Computed values

Compound, Space group, Case, Theory, Remark, Result, experimental value
Sr3Fe2O7, I4/mmm, -, r2SCAN, the magnetic order is undecided, max. atomic moment 3.16 μB; magnetization 0.00 T; absolute spin polarisation at the Fermi level 0.00 %; E(lowest non-FM order) − E(FM) -1 meV per magnetic atom, "ordered moment = 3.58 μB (for Fe, give or take 0.11, the in-plane moment of an elliptical helix, smaller along c, at 10 K, by neutron diffraction, on a single crystal)"
V4GaN2, Cmcm, -, r2SCAN, -, max. atomic moment 0.98 μB; magnetization 0.00 T; absolute spin polarisation at the Fermi level 0.00 %; E(lowest non-FM order) − E(FM) -9 meV per magnetic atom, -
beta-calcium nitride, -, -, HSE06, -, calculated Eg (direct) 1.86 eV, "Ca3N2 (α, anti-bixbyite, Ia-3): band gap = 1.55 eV"
NaMn₄N₄, I4/m, -, r2SCAN, -, cell volume per atom 10.8 Å³/atom, -
Ti₃Se₃S, P6₃/m, -, r²SCAN+rVV10, -, total magnetic moment per atom 0.00 μ_B/atom, -
orthorhombic perovskite CaCrO₃, -, -, r2SCAN, -, calculated density 4.45 g cm⁻³; E_compound − E_competing phases 33 meV atom⁻¹; cohesion energy 5.50 eV atom⁻¹, -
Cd3GaO4, Pmn21, (120) surface, r2SCAN, -, WF 3.62 eV, -
La₉Al₅S₂₁, R3, -, "r²SCAN+U, at the ground state's structure", -, estimated EC − E_5d(Ce³⁺) 0.34 eV, -
Mg14CdAl, P-6m2, -, r2SCAN, -, total magnetic moment per atom 0.00 μ_B/atom, -
Sc3InS6, I41/amd, -, "derived from HSE06, and from the study of doping limits (r²SCAN, against HSE06's band edges)", -, Fermi energy range ΔEF between the two doping limits 1.34 eV, -
Hf₁₃Ti₂₆C₂₆N, P3̄, NM calculation, r2SCAN, -, E_f -0.90 eV atom⁻¹, -
lead zirconate (PbZrO₃), Pbam, -, DD-RSH-CAM with spin-orbit coupling, -, calculated DD-RSH-CAM minimum direct gap minus fundamental gap 0.00 eV, -
magnesium orthovanadate (Mg₃V₂O₈), Cmce, (131) slab, r²SCAN+rVV10, -, surface energy per unit area 1.15 J m⁻², -
PdBr, R3̄m, -, r²SCAN+rVV10, -, modulus of elasticity in shear 16 GPa; Young's modulus (Y) 43 GPa, -
YZrRu₂, P4/mmm, (211) slab, PBEsol, -, WF 3.46 eV, -
CaSn7Nb8O28, C2, -, r²SCANh, -, calculated energy band gap 2.76 eV, -